First-principles data

KAlS3 in Cmc21 by BEEF-vdW → formation energy from the elements -0.82 eV per atom
ZrTi2ZnIn2 in I4/mmm by DFT (PBEsol) (remark: without LO-TO splitting) → highest Γ-point phonon frequency 255 cm⁻¹
Mg5ZnO6 in P-6m2, +2% biaxial strain in the (11-20) plane by LAK → calculated band gap 3.45 eV
AlSiCN in P3m1 by HSE06 hybrid DFT → calculated band gap 4.44 eV
SrPdAg4 in P-6m2 by optB88-vdW → calculated band gap 0.00 eV
RbZn4P2As in P4/mmm by MS1 (remark: doubtful: the gap is so narrow that the bands may be inverted) → harmonic average of the effective mass of holes over crystal directions 0.291 m₀
anatase TiO2 in I41/amd by PET-OMat-S (machine-learned potential) → mean atomic volume 11.7 Å^3/atom [lab value: volume 12.01 Å³/atom (diffraction)]
rock-salt BaO, (001) in-plane biaxial strain of +1% by DFT (PBEsol) → mean atomic volume 21.2 Å^3/atom
MgZn3S2Se2 in R3m, -1% uniaxial strain along [0001] by DFT (PBEsol) → softest optical mode frequency at q = 0 (negative if unstable) 43.09 cm⁻¹, average high-frequency dielectric constant 6.099, isotropically averaged refractive index n(λ → ∞) 2.470, refractive index difference ne − no -0.028
BaZnGa in P-6m2 by DFT (PBEsol) (remark: without LO-TO splitting) → highest Γ-point phonon frequency 185 cm⁻¹
ordered Ga0.5Al0.5Sb in I-42d by DFT (PBEsol) → formation energy from the elements -0.11 eV per atom
K4ZnSb2 in R-3m, +2% biaxial strain in the (10-10) plane by r2SCAN meta-GGA (remark: doubtful) → static dielectric constant κ 8.2